Simulation summary

Task: estimate the DFT-r2SCAN result for hexagonal lithium iodide.
Answer: net moment 0.00 μB per atom

Task: estimate the r2SCAN+rVV10 result for MgAl₂Te₂S₂ (space group No. 166).
Answer: mean electron mass 0.37 electron masses

Q: What does DFT-PBE give for LaMn2B6 (space group Immm)?
A: The net moment is 0.00 μB per atom.

Task: estimate the Boltzmann equation in PET-MAD, on a structure that the potential relaxed and DFT didn't result for PtHfSe4 (space group P-3m1) (temperature: 300).
Answer: mean lattice thermal conductivity at 300 K by the Boltzmann equation in a learned potential 15.67 W/(m K), lattice thermal conductivity in its best direction at 300 K by the Boltzmann equation in a learned potential 23.14 W/(m K), lattice thermal conductivity in its worst direction at 300 K by the Boltzmann equation in a learned potential 0.74 W/(m K), ratio of the best direction's lattice thermal conductivity to the worst's at 300 K by the Boltzmann equation in a learned potential 31.33, mean lattice thermal conductivity with one isotope of each element at 300 K by the Boltzmann equation in a learned potential 16.10 W/(m K) and mean width of the phonons, as a share of their frequency, at 300 K by the Boltzmann equation in a learned potential 1.3 %

Q: What does DFT-r2SCAN give for Sc₂HfO (space group No. 194)?
A: The resistivity at 300 K is 71.5 μΩ cm.

Task: estimate the r2SCAN+rVV10 with independent particles and HSE06's gap, at long wavelengths result for PtSi₃P₂ (space group No. 1).
Answer: long-wave birefringence by independent particles 0.199 and long-wave refractive index by independent particles 3.88

Task: estimate the DFT-r2SCAN result for LaZnPO (space group No. 186).
Answer: net moment 0.00 μB per atom

Task: estimate the DFT-r2SCAN result for MgNb₂O₄ (space group No. 44).
Answer: calculated least direct gap 1.65 eV

Task: estimate the r2SCAN+rVV10 result for RbTl₂Cr₃O₁₂ (space group No. 12).
Answer: volume 16.2 Å³ per atom

Q: What does r2SCAN+rVV10 with independent particles and HSE06's gap, at long wavelengths give for RbAuS (space group No. 63) (gap: HSE06, wavelength: 589, thickness: 500)?
A: The long-wave refractive index by independent particles is 2.16 and the long-wave birefringence by independent particles is 0.378.

Task: estimate the r2SCAN+rVV10 result for Cs2RbKI4 (space group P4/mmm).
Answer: energy of formation -1.74 eV per atom

Task: estimate the the Bethe-Salpeter equation (on r2SCAN's bands) result for AcGaO₃ (space group No. 221).
Answer: binding energy of the lowest singlet exciton by the Bethe-Salpeter equation 0.188 eV and height of the first bright exciton above the lowest singlet 0.000 meV

Q: What does DFT-r2SCAN give for alpha-magnesium pyrophosphate (remark: without LO-TO splitting)?
A: The top optical phonon is 1243 cm⁻¹.

Q: What does PBEsol, harmonic give for ZrNbGaC (space group P-6m2)?
A: The lowest optical phonon at Γ (negative if imaginary) by PBEsol is 76 cm⁻¹, the highest phonon at Γ without the LO shift by PBEsol is 615 cm⁻¹, the lowest phonon among the waves that double the cell (negative if imaginary) by PBEsol is 43 cm⁻¹, the most imaginary phonon (negative, or 0 if there is none) by PBEsol is 0 cm⁻¹, the top of the phonon spectrum by PBEsol is 636 cm⁻¹ and the mean phonon frequency by PBEsol is 287 cm⁻¹.

Q: What does DFT-r2SCAN give for Na2PtO2 (space group Immm)?
A: The volume is 13.5 Å³ per atom.
When it is measured, the volume is 13.71 Å³/atom (diffraction).

Q: What does r2SCAN, from the optical spectrum give for LiZn₂ (space group No. 227)?
A: The plasma energy of the free electrons is 6.14 eV.

Task: estimate the DFT-HSE06 result for CsPb₂Nb₃O₁₀ (space group No. 123) (remark: without LO-TO splitting).
Answer: top optical phonon 971 cm⁻¹

Task: estimate the DFT-r2SCAN result for KCO3 (space group P-1).
Answer: volume 15.6 Å³ per atom
In experiments on KCO3 (P21/c), the volume is 15.33 Å³/atom (diffraction).

Q: What does r2SCAN, from the optical spectrum give for Mg₅PdAl₃ (space group No. 189)?
A: The plasma energy of the free electrons is 5.98 eV.

Task: estimate the DFT-r2SCAN result for LiNi (space group No. 187).
Answer: density 4.96 g/cm³, energy above competing phases 37 meV/atom, cohesive energy 3.08 eV/atom and states at Fermi level 0.57 per eV per atom

Q: What does DFT-r2SCAN give for TbSc₄S₅ (space group No. 166)?
A: The logarithmic mean energy of the phonons that couple in r2SCAN is 15.4 meV, the London penetration depth without defects in r2SCAN is 43 nm, the coherence length without defects in r2SCAN is 69 nm, the spread of the superconducting gap over the Fermi surface in r2SCAN is 48 % and the product of λ and the phonons' mean square energy in r2SCAN is 304 meV².

Task: estimate the DD-r2SCANH with spin-orbit coupling result for cesium hexabromobismuthate(III) (Cs₃BiBr₆) (space group No. 84).
Answer: excess of the least direct gap over the band gap by DD-r2SCANH 0.09 eV

Task: estimate the r2SCAN, from the Fermi surface result for CsRh2BiAs (space group P4/nmm).
Answer: mean plasma frequency 3.01 eV

Task: estimate the DD-r2SCANH with spin-orbit coupling result for LiSbO3 (space group R3c).
Answer: excess of the least direct gap over the band gap by DD-r2SCANH 0.11 eV

Task: estimate the r2SCAN, of the electrons alone result for LiHfNSe (space group No. 59).
Answer: refractive index 2.583 and birefringence 0.438

Task: estimate the DFT-r2SCAN result for CsPt₄Si₄ (space group No. 97).
Answer: volume 18.9 Å³ per atom

Q: What does r2SCAN, for the best-conducting or the mean polarisation give for Zr3Si2 (space group P4/mbm) (remark: above a zero of ε1 at 1.17 eV that is too damped to count)?
A: The energy of the lowest plasmon for the best-conducting or the mean polarisation is 17.83 eV.

Q: What does DFT-r2SCAN give for LaOs₂Ge₂ (space group No. 139)?
A: The resistivity at 300 K of a square wire 8 nm wide in r2SCAN is 24.0 μΩ cm.

Q: What does DFT-r2SCAN give for CaPt₃O₄ (space group No. 223)?
A: The volume is 12.2 Å³ per atom.

Task: estimate the r2SCAN's bands fitted to HSE06's (with spin-orbit coupling) result for LuCuCd₂Se₄ (space group No. 156) (temperature: 300, bands: hse06, carriers: electrons, doping: 19).
Answer: band gap of the bands used, in HSE06 with spin-orbit coupling 1.50 eV

Q: What does optB86b-vdW give for 2H-TaSe2 (space group P63/mmc)?
A: The energy of formation is -0.82 eV per atom.

Task: estimate the r2SCAN+D4 result for antimony oxychloride (SbOCl) (space group No. 62).
Answer: net moment 0.00 μB per atom